FeTeSe (space group Pmn21)
functional: GW (G0W0@PBE)
calculated minimum direct band gap: 0.787 eV

PdIr3 (space group Pm-3m), on the lattice of Ni3Pd
functional: DFT-PBEsol
average nearest-neighbor distance ⟨dNN⟩: 2.536 Å
mean Ir-site bond distance (CN = 12): 2.536 Å

Ga2AlIn3As6 (space group P31m)
functional: DFT-PBEsol
remark: without LO-TO splitting
highest Γ-point phonon frequency: 330 cm-1

Ni2Pd (space group P-3m1)
functional: DFT-PBE
enthalpy of formation: 0.07 eV/atom

YGa2N3 (space group P-3m1)
functional: PET-OMAD-S (machine-learned potential)
lowest zone-centre optic mode frequency (negative when imaginary): -131.8 cm-1

NiCo2Gd2Si5 (space group C2/c)
functional: PBE+U
atomic volume: 15.2 Å³ per atom

Hg3MgGe2Se8 (space group C2), +1.6% biaxial strain in the (001) plane
functional: PBEsol+D3(BJ)
hole effective mass mh* harmonically averaged over directions: 0.126 m₀
E(ε) − E(0): 3.545 meV per atom
mean in-plane stress (negative in compression): 1.368 GPa

NiCo3Sb6As6 (space group R-3)
functional: DFT-PBE
unit-cell parameter a: 12.31 Å
cell length c: 7.618 Å

Ni4Y3GdSb4 (space group P-43m)
functional: MACE-MPA-0 (machine-learned potential)
atomic volume: 21.7 Å³ per atom

Al2ScN3 (space group P3m1), +2% biaxial strain in the (0001) plane
functional: revTPSS
E(ε) − E(0): 10.05 meV per atom
mean in-plane stress (negative in compression): 6.917 GPa

In2Sc3N5 (space group I4/mmm), +2.25% uniaxial strain along [001]
functional: SevenNet-0 (machine-learned potential)
E(ε) − E(0): 4.305 meV per atom
uniaxial tensile stress (negative in compression): 4.968 GPa

ZnCl2 (space group P42/nmc)
functional: PBE+D3(BJ)
G_VRH: 9.65 GPa
Hill Young's modulus EH: 24.70 GPa
second-order elastic constant C11: 59.18 GPa
second-order elastic constant C12: 1.31 GPa
second-order elastic constant C13: 12.01 GPa

Ca2ZnN2 (space group I4/mmm)
functional: DFT-r2SCAN
remark: doubtful: it includes the strain energy of another functional's geometry
enthalpy of formation: -0.85 eV/atom
lab value: formation enthalpy -378.9 kJ/mol (powder, high-temperature oxide melt drop solution calorimetry)

Cr2Te3 (space group P-31c), +3% biaxial strain in the (0001) plane, other dimensions held
functional: DFT-PBEsol
magnetization M: 1.21 μB per atom
lab value: unstrained Cr2Te3 (P-31c): net moment 0.8 μB/atom (from magnetisation measurements)

K2Pb2PSb (space group P3m1), on the lattice of K2Sn2PSb
functional: PET-MAD-S 1.6 (machine-learned potential)
G_VRH: 16.56 GPa
Hill Young's modulus EH: 41.91 GPa
second-order elastic constant C11: 53.50 GPa
second-order elastic constant C12: 20.76 GPa
second-order elastic constant C13: 19.60 GPa
second-order elastic constant C33: 42.96 GPa

ScKBr4 (space group Cmmm)
functional: PBE0
calculated bandgap energy: 4.53 eV

NbAs (space group I41md), +3.6% uniaxial strain along [001]
functional: DFT-PBE
E(ε) − E(0): 9.858 meV per atom
uniaxial tensile stress (negative in compression): 5.085 GPa

In2TeS (space group Fmmm), at 2 GPa
functional: DFT-PBEsol
unit-cell parameter a: 6.889 Å
b: 11.02 Å
cell length c: 10.93 Å
mass density: 6.234 g/cm3
average nearest-neighbor distance ⟨dNN⟩: 2.780 Å
shortest Te nearest-neighbour distance: 2.806 Å

BeAuSb (space group P63mc)
functional: DFT-PBEsol
atomic volume: 19.6 Å³ per atom

SnGeSTe (space group R3m)
functional: rev-vdW-DF2
lowest zone-centre optic mode frequency (negative when imaginary): 62.64 cm-1

hexagonal WO3 (space group P6/mmm)
functional: DFT-PBE
transverse sound velocity vt of the polycrystalline aggregate: 4.243 km s⁻¹
ΘD (elastic): 562.9 K
lab value: WO3 (phase not stated): Debye temperature 380 K (1 to 55 K, calorimetric, heat capacity)

Sb2Te3 (space group R-3m), -1.5% biaxial strain in the (0001) plane
functional: r²SCAN+rVV10
E(ε) − E(0): 3.641 meV per atom
mean in-plane stress (negative in compression): -1.192 GPa

thiospinel CoNi2S4 (space group Fd-3m), -1% biaxial strain in the (100) plane
functional: DFT-PBE
calculated bandgap energy: 0.00 eV
lab value: unstrained CoNi2S4 (spinel, Fd-3m): band gap 0 eV (metallic, no gap)

PtZrSe4 (space group P21/m)
functional: rev-vdW-DF2
remark: doubtful
conduction-band effective mass: 0.59 m₀

TaYSe4 (space group C2/c)
functional: DFT-r2SCAN
enthalpy of formation: -1.30 eV/atom

L12 Rh3Ta
functional: DFT-r2SCAN
atomic volume: 14.4 Å³ per atom
lab value: volume 14.38 Å³/atom (diffraction)

TaInSr2O6 (space group C2/m), +2% biaxial strain in the (100) plane
functional: HSE06@PBE
calculated bandgap energy: 5.40 eV
lab value: unstrained TaInSr2O6 (P21/c): band gap 3.84 eV (powder, diffuse reflectance)

Sn3Ge3Si4 (space group Imm2), +1.5% biaxial strain in the (001) plane, other dimensions held
functional: DFT-PBE
average nearest-neighbor distance ⟨dNN⟩: 2.538 Å
shortest Ge nearest-neighbour distance: 2.497 Å
maximum first-shell bond length around germanium: 2.665 Å

Cd2BeS2Se (space group P3m1)
functional: PW91
hole effective mass mh* harmonically averaged over directions: 0.353 m₀

Rb2SiF6 (space group Fm-3m), on the lattice of K2SiF6
functional: MS2
remark: doubtful
hole effective mass mh* harmonically averaged over directions: 6.648 m₀

Sb2SeTe2, nanosheet, +0.5% biaxial strain in its plane
functional: HSE06@PBE
calculated minimum direct band gap: 1.196 eV

Nb3AlC2 (space group P63/mmc)
functional: revPBE
DOS near EF (about ±0.4 eV): 0.309 states/eV per atom